crystal  symmetry  system  measured  theory  remark  result
Mo2As3  P21/m  (100) slab, t_film = 12.0 Å  -  TM  doubtful: it includes the strain energy of another functional's geometry  surface formation energy 1.0 J/m^2
Rh5NiS8  I-4m2  -  -  r2SCAN  -  a 6.889 Å; cell length c 9.742 Å
Ag3Cu2Al2  R3m  Fe substituting for Cu (next to 6 Ag and 6 Cu), 1 in 8  -  r2SCAN  -  a 2.836 Å; cell length c 45.91 Å; ⟨d⟩ from the doped site to its 12 NNs 2.785 Å; volumetric strain based on volume per atom 0.428 %
SrScIn  P4/nmm  (100) surface, 4.9 Å film  -  PBEsol  -  average DOS within approximately ±0.2 eV of the Fermi level 0.913 states/eV per atom
Nb5WCN5  Cm  neutral Nb-site vacancy (site 1 of 5), 36-atom host supercell  -  r2SCAN+SOC  -  average DOS within approximately ±0.4 eV of the Fermi level 0.234 states/eV per atom
LaIrSiN  P4/nmm  substitutional Sb on the Ir site, 1 out of 8  -  r2SCAN+rVV10  -  average DOS within approximately ±0.4 eV of the Fermi level 0.302 states/eV per atom
CuAg3Sn2S4Se2  P1  -  -  PBEsol  -  mixing energy relative to Ag2SnS2Se and Cu2SnS2Se in the Cmc21 structure 0.978 meV per atom
Fe2Co5Ni  I4/mmm  neutral Ni vacancy, 32-atom cell  -  r2SCAN  -  average outward displacement of the defect's nearest neighbors -0.027 Å; maximum host-atom displacement 0.049 Å
Au2Sn  I4/mmm  (101) slab, t_film = 6.8 Å  -  LDA  doubtful: it includes the strain energy of another functional's geometry  surface formation energy 0.6 J/m^2
Bi2Te3  R3m  freestanding sheet, 2L  Bi2Te3 (R-3m): electron affinity = 5.2 eV  HISS  -  electron affinity χ 4.4 eV
Sc4Ir3Ag  R-3m  (11-20) slab, t_film = 11.4 Å  -  vdW-DF3-opt2  -  average DOS within approximately ±0.2 eV of the Fermi level 0.561 states/eV per atom
Hg3Zn5Te8  Cm  neutral Zn-site vacancy (site 1 of 4), 32-atom host supercell  -  r2SCAN  -  average outward displacement of the defect's nearest neighbors -0.113 Å; maximum host-atom displacement 0.221 Å
Mg2RhBiO6  R3  substitutional Co on the Rh site, 1 out of 4  -  PBEsol  -  substitution energy E_sub -0.1 eV
In3Ga2As3Sb2  Imm2  (100) slab, t_film = 8.6 Å  -  r2SCAN  -  mean NN distance 2.583 Å; film thickness measured between the outermost atomic centers 7.300 Å; minimum distance between any two atoms 2.429 Å
NiAl  I41/amd  substitutional Zn on the Al site, 1 out of 18  -  r2SCAN  -  substitution energy E_sub 0.8 eV
HfZr4Se10  C2/m  freestanding sheet, 1L nanosheet  -  rVV10  -  electron affinity χ 5.2 eV
BaCa2Br6  P-31m  (11-20) slab, t_film = 11.0 Å  -  r2SCAN+D3(BJ)+SOC  -  electron affinity χ 2.2 eV
Sc6Sb3AsSe2  C2/m  -  -  PBEsol  without LO-TO splitting  top zone-centre optical mode 246 cm⁻¹
Nb3Ir  Pm-3n  Ge substituting for Ir, 1 in 8  -  r2SCAN  -  average DOS within approximately ±0.4 eV of the Fermi level 0.704 states/eV per atom
BaCuSn  P63/mmc  neutral Ba vacancy, 24-atom cell  -  HSE06  -  average DOS within approximately ±0.4 eV of the Fermi level 0.657 states/eV per atom
Cs2Li3GaO4  Ibam  neutral Li vacancy (site 1 of 2), 40-atom cell  -  PBEsol+D3(BJ)  -  total spin moment m_s of the cell 1 μ_B; largest atomic spin magnetic moment 0.107 μ_B
Nb5Pd4Au  P4/mmm  (101) slab, t_film = 11.1 Å  -  HSE06  -  work function φ 4.1 eV
Hf3Au5  P4/mmm  neutral Au-site vacancy (site 3 of 3), 32-atom host supercell  -  r2SCAN  -  average outward displacement of the defect's nearest neighbors -0.064 Å; maximum host-atom displacement 0.175 Å
BaSF  C2/m  -  a = 6.101 Å (single crystal, 293 K, single-crystal X-ray diffraction, on the paper's own axes)  r2SCAN  -  a 6.109 Å; unit cell dimension b 6.230 Å; cell length c 7.406 Å